Simulation summary

Pd-Al-Sn compound Pd₂Al₃Sn (space group Pn3̄m) / PBEsol / near-Fermi-level density of states (DOS, window half-width ≈ 0.4 eV): 0.350 states/eV per atom / Voigt–Reuss–Hill shear modulus: 40.35 GPa / Hill Young's modulus EH: 108.6 GPa / frequency of the highest optical mode at Γ in the computed cell: 273.2 1/cm / isotropic Poisson ratio (VRH): 0.345 / longitudinal sound speed in the polycrystalline material: 5.222 km s⁻¹
ordered SrNiRuSi₁.₅Ge₀.₅ (space group C2), -0.75% biaxial strain parallel to (001) / r2SCAN (remark: without LO-TO splitting) / highest Γ-point phonon frequency: 419 1/cm
LiSSeY (space group R3m) / HISS (remark: without LO-TO splitting) / highest Γ-point phonon frequency: 306 1/cm
Ni₆AlSi (nickel aluminum silicide) (space group P4/mmm) / LDA / calculated bandgap energy: 0.00 eV
Sr-Ba-Ag-Bi compound SrBaAgBi (space group F4̄3m) / vdW-DF3-opt1 / ΔHf: -0.70 eV per atom
Al-Sc-Sn compound Al₂ScSn (space group P4/mmm) / HSE06 (remark: doubtful: it includes the strain energy of another functional's geometry) / ΔHf: -0.35 eV per atom
CHfSiSn (space group P3m1) / RPA@r2SCAN / ΔHf: 0.51 eV per atom
sulfurous anhydride (SO₂) (space group Aea2), pressure: 3 GPa / PET-OMAD-S+D3(BJ) (machine-learned potential) / volume per atom: 14.3 Å³ per atom; vs experiment: SO2 (Aea2) at ambient pressure: volume = 18.45 Å³/atom (143 K, diffraction)
Ti-Hf-Mo compound Ti₂HfMo₂ (space group R3̄m), constrained to the Ti₂TaMo₂ lattice / r2SCAN / electrical resistivity at 300 K: 51.0 μΩ-cm
Mg-Ru-Al compound MgRuAl (space group Pmmm) / r2SCAN-L / volume per atom: 18.2 Å³ per atom
Ti3Mo2 (space group R-3m) / MACE-MPA-0 (machine-learned potential) / volume per atom: 16.2 Å³ per atom
HfTi₂NbN₄ (hafnium titanium niobium nitride) (space group Pmm2) / PET-OMat-S (machine-learned potential) / ΔHf: -1.54 eV per atom
Li₂CdI₄ (lithium cadmium iodide) (space group P4̄2m), +2.4% biaxial strain parallel to (001) / r2SCAN / calculated bandgap energy: 3.10 eV
B₂NP (space group I4̄2d) / PBEsol / ΔHf: -0.52 eV per atom
ordered LaSe₀.₇₅S₀.₂₅At (space group Cm) / rVV10 / volume per atom: 38.6 Å³ per atom
ordered Ba₀.₂₅Sr₀.₇₅AgSb (space group C2/m) / r2SCAN / minimum optical phonon frequency ω_min at the Γ point (imaginary modes negative): 45.87 1/cm
P₂SSe₂ (space group R3̄m) / optB86b-vdW (remark: doubtful: the gap is so narrow that the bands may be inverted) / CBM effective mass: 0.12 m₀
ZnGeO3 (space group Amm2), +2.4% uniaxial strain along [010] / PET-OMat-S+D3(BJ) (machine-learned potential) / volume per atom: 14.6 Å³ per atom
Rb2BiSbO4 (space group C2) / LDA / volume per atom: 19.6 Å³ per atom
ordered PbCdS₀.₅Se₁.₅ (space group Pm) / rev-vdW-DF2 / ΔHf: -0.57 eV per atom
Ni-Pt compound NiPt (space group Pm3̄m), constrained to the NiAl lattice / LDA / net magnetic moment μ: 0.00 μB per atom; vs experiment: unstrained Ni0.5Pt0.5 (alloy, Fm-3m): saturation moment per atom = 0.22 μB (average moment per atom)
cubic dimagnesium silicide, +3% biaxial strain parallel to (110) / HSE06 / volume per atom: 22.2 Å³ per atom; vs experiment: unstrained Mg2Si (Fm-3m): volume = 21.34 Å³/atom (diffraction)
Fr₃CsPt₂H₄ (francium cesium platinum hydride) (space group Amm2), +3% biaxial strain parallel to (100) / r2SCAN-L / volume per atom: 28.8 Å³ per atom
Mg-Au-Al compound MgAuAl₄ (space group C2/m) / r2SCAN / average distance from the Au site to its 12 nearest neighbors: 2.875 Å
BCu₂GaTe₄ (space group I4̄), -0.5% strain applied along the [100] axis / PBEsol / minimum optical phonon frequency ω_min at the Γ point (imaginary modes negative): 59.08 1/cm
Y4InAl (space group P-6m2) / HSE06 / minimum optical phonon frequency ω_min at the Γ point (imaginary modes negative): 71.38 1/cm
F₆GeInLi (space group P312) / PET-MAD-S 1.6 (machine-learned potential) (remark: without LO-TO splitting) / highest Γ-point phonon frequency: 584 1/cm
MnCr₂CuN (manganese chromium copper nitride) (space group P4/mmm) / r2SCAN (remark: without LO-TO splitting) / highest Γ-point phonon frequency: 605 1/cm
LiIrS₂ (lithium iridium sulfide) (space group P3̄m1) / PBEsol / K0: 80 GPa
Ge₂Pd₆Si (space group P6̄2m) / optPBE-vdW / volume per atom: 15.3 Å³ per atom
LuZrTi₂P₂ (lutetium zirconium titanium phosphide) (space group I4mm) / PET-OMat-S (machine-learned potential) / volume per atom: 17.2 Å³ per atom
Al₃BN₂P₂ (space group P3m1) / PBEsol / volume per atom: 13.1 Å³ per atom